According to vdW-DF3-opt1, rhombohedral SrZrO3 (strontium zirconium oxide) in R-3, no. 148 has a calculated min. direct gap of 4.769 eV.

At the DFT (r2SCAN) level, trigonal As2 In3 Sb1 in P31m, no. 157 shows a minimum optical phonon frequency ω_min at the Γ point (imaginary modes negative) of 37.76 cm⁻¹, a κl,avg (300 K) of 11.74 W/m-K, a κL perpendicular to c at 300 K of 11.62 W/m-K, a κL,c(300 K) of 11.99 W/m-K and a lattice thermal conductivity (κxx + κyy + κzz)/3 at 300 K with one isotope per element of 11.77 W/m-K.

At the hybrid DFT (HSE06) level, hexagonal SiC (carborundum) in P-6m2, no. 187 (pressure: 4 GPa) shows a calculated band-gap energy of 2.1 eV. Experimentally, SiC (phase not stated) at ambient pressure has a band gap of 2.3 eV (298 K, one of two polymorphs).

According to BEEF-vdW, tetragonal In2 Se1 Sn1 in I-42d, no. 122 has a V/N of 36 Å³ per atom.

According to DFT-LDA, trigonal As1 Au1 Bi1 in P3m1, no. 156 has an average DOS within approximately ±0.2 eV of the Fermi level of 0.481 states/eV per atom and an average band velocity magnitude at EF of 8.804 10⁵ m/s.

At the DFT (PBEsol) level, rhombohedral Bi1 Ga5 P4 in R3m, no. 160 (remark: without LO-TO splitting) shows a highest-frequency Γ mode without LO–TO splitting of 361 cm⁻¹.

At the SevenNet-l3i5 (machine-learned potential) level, trigonal N5 Nb2 Ta1 Ti2 in P3m1, no. 156 (remark: without LO-TO splitting) shows a highest-frequency Γ mode without LO–TO splitting of 675 cm⁻¹.

According to DFT (PBEsol), tetragonal Ag1 Cu1 Hf1 Pt1 in I-4m2, no. 119 (same cell size and shape as HfPtPdCu) has a ρλ perpendicular to the c-axis of 16.53 10⁻¹⁶ Ω m² and a product of resistivity and electron mean free path along the c direction of 37.05 10⁻¹⁶ Ω m².

At the DFT-LDA level, Ag3Pd in I4/mmm (on the lattice of Ag3Cu) shows an average DOS within approximately ±0.2 eV of the Fermi level of 0.296 states/eV per atom and an average band velocity magnitude at EF of 10.23 10⁵ m/s.

At the LAK level, monoclinic Ca1 N4 Sr1 in C2, no. 5 (ε_[010] = +2%, uniaxial) shows an average DOS within approximately ±0.2 eV of the Fermi level of 0.442 states/eV per atom.

According to SCAN0, hexagonal Si1 Sn1 in P-6m2, no. 187 has a calculated band-gap energy of 1.4 eV.

At the hybrid DFT (HSE06) level, LaCuAl2Ga in I4mm (-1.5% biaxial strain in the (001) plane) shows an average DOS within approximately ±0.2 eV of the Fermi level of 0.214 states/eV per atom, an E_strain of 3.158 meV/atom and a mean biaxial stress (tension positive) of -1.726 GPa.

At the HSE06+D3(BJ) level, orthorhombic As1 F1 O1 in Pna2_1, no. 33 (ε_[001] = +3%, uniaxial) shows a minimum optical phonon frequency ω_min at the Γ point (imaginary modes negative) of 49.47 cm⁻¹.

At the DFT (PBEsol) level, monoclinic Cs3 La1 S6 Sc2 in Cm, no. 8 (remark: doubtful) shows an average electron effective mass of 0.67 m_e.

At the HLE17 level, monoclinic Cr1 Ga1 O8 V2 in C2/m, no. 12 shows a total magnetic moment per atom of 0.2 Bohr magnetons per atom.

At the LAK level, ScAgSSe in R3m (remark: doubtful: it includes the strain energy of another functional's geometry) shows a formation enthalpy of -1.4 eV atom⁻¹.

According to MACE-MPA-0 (machine-learned potential), MoP2 in C2/m has a bulk modulus B0 of 167 GPa. Measurements on MoP2 (Cmc21) find a bulk modulus of 238 GPa (equation-of-state fit to compression data).

At the evGW@r²SCAN level, rhombohedral Al2 Ga2 P3 Sb1 in R3m, no. 160 (sheared by +6.75% between the [0001] and [1-100] axes) shows a calculated band-gap energy of 1.2 eV.

According to PBEsol+DMFT, tetragonal Al1 Ga4 Mg1 Ni6 in I4/mmm, no. 139 has a largest long-lived d-shell local moment in the paramagnetic state of 0.057 μ_B, a largest unscreened (instantaneous) d-shell local moment of 0.959 μ_B and a ratio of the quasiparticle effective mass to the band mass of 1.216.

At the hybrid DFT (HSE06) level, rhombohedral As2 S2 Te1 in R3m, no. 160 (same cell size and shape as Sb2S2Te) shows a calculated band-gap energy of 0.8 eV.

According to hybrid DFT (HSE06), tetragonal Al1 As1 Ca1 in I4/mmm, no. 139 has a minimum optical phonon frequency ω_min at the Γ point (imaginary modes negative) of 25.81 cm⁻¹.

At the DFT-LDA level, rhombohedral Ba2 Mg3 Zn1 in R-3m, no. 166 shows a V/N of 29 Å³ per atom.

At the DFT (r2SCAN) level, monoclinic Cd1 Cu2 Pb1 S2 Se2 in C2, no. 5 (sheared by +1.2% between the [010] and [100] axes) shows an average DOS within approximately ±0.2 eV of the Fermi level of 0.219 states/eV per atom, an E_strain of 0.289 meV/atom and a shear stress of 0.327 GPa.

At the DFT-LDA level, orthorhombic Al3 As3 Ga1 Sb1 in Amm2, no. 38 (remark: doubtful: the gap is so narrow that the bands may be inverted) shows an average electron effective mass of 0.06 m_e.

At the optPBE-vdW level, rhombohedral Bi1 Na1 O6 Sc2 in R3, no. 146 (pressure: 16 GPa) (remark: without LO-TO splitting) shows a highest-frequency Γ mode without LO–TO splitting of 699 cm⁻¹.

At the PET-MAD-S 1.6+D3(BJ) (machine-learned potential) level, Sn2HfSiO8 in Cmmm (remark: without LO-TO splitting) shows a highest-frequency Γ mode without LO–TO splitting of 829 cm⁻¹.

At the DFT (r2SCAN) level, monoclinic Ga4 O8 Si1 in C2/m, no. 12 (+1.5% biaxial strain parallel to (001)) (remark: without LO-TO splitting) shows a highest-frequency Γ mode without LO–TO splitting of 867 cm⁻¹.

According to DFT (PBEsol), rhombohedral Na4 P2 Sr1 in R-3m, no. 166 has a calculated band-gap energy of 0.8 eV.

According to r²SCAN+D4, NaCd2InS4 in I-42m has a formation enthalpy of -1.0 eV atom⁻¹.

At the DFT (r2SCAN) level, tetragonal KBiW2O8 (potassium bismuth double tungstate) in I-4, no. 82 (same cell size and shape as AgBiW2O8) shows a static dielectric constant ε0 of 31.

At the DFT (r2SCAN) level, tetragonal Ag2 Sr1 Te2 in I4/mmm, no. 139 (remark: without LO-TO splitting) shows a highest-frequency Γ mode without LO–TO splitting of 130 cm⁻¹.

At the DFT (PBEsol) level, tetragonal Cu4 Se5 Te1 in I4/m, no. 87 (remark: without LO-TO splitting) shows a highest-frequency Γ mode without LO–TO splitting of 215 cm⁻¹.